Computed values

* ScGeIO₆ in P312: r2SCAN meta-GGA calculated energy band gap 1.59 eV
* VSe₂ in R3m, at a pressure of 3 GPa: HSE06+D3(BJ) (remark: doubtful) calculated energy band gap 0.20 eV
* GeO₂ in I4̄2d: HSE06 hybrid DFT calculated energy band gap 5.78 eV [lab value: GeO2 (rutile, P42/mnm): band gap = 4.68 eV (10 K, optical absorption)]
* SnPd₂La₂As in P6̄m2, keeping the La₂Pd₂GeAs lattice: HSE06 hybrid DFT calculated energy band gap 0.00 eV
* Lu₂LaF₃At₆ in Cm: DD-RSH-CAM calculated energy band gap 3.72 eV
* MoN₂ in P6₃/mmc, at a pressure of 5 GPa: mBEEF calculated energy band gap 1.23 eV
* CdLiRbS₂ in I4̄m2: evGW0@r2SCAN calculated energy band gap 3.66 eV
* Mo2GaC in P63/mmc, on the lattice of Hf2GaC: HSEsol calculated energy band gap 0.00 eV [lab value: unstrained Mo2GaC (MAX phase): band gap = 0 eV (a metal, no gap)]
* Ru₂YSrSi₂ in P4mm: HSE06 hybrid DFT calculated energy band gap 0.00 eV
* Sn₇GeAs₈Se₈ in P2, at a pressure of 3 GPa: HSE06+D3(BJ) calculated energy band gap 1.64 eV
* L12 FePd3 in Pm-3m, at 2.5 GPa: HSE06 hybrid DFT calculated energy band gap 0.00 eV [lab value: FePd3 (Pm-3m) at ambient pressure: band gap = 0 eV (a metal, no gap)]
* Zr₃LaN₄ in Pm3̄m: DFT (PBEsol) calculated energy band gap 0.00 eV